Calculated properties

## WGeSi [I4mm]
GGA-PBE results
cell volume per atom: 14.6 Å³ per atom

## cubic BaZrO₃
AM05 results
cell volume per atom: 14.8 Å³ per atom
experimental value: volume 14.73 Å³/atom (diffraction)

## Cs2V2O5F2 [C2/c]
PBE+U results
maximum site-projected spin moment: 0.000 Bohr magnetons

## RuRhCo₂Al₄ [Pmm2]
GGA-PBEsol results
first-shell Rh bond distance (max.): 2.969 Å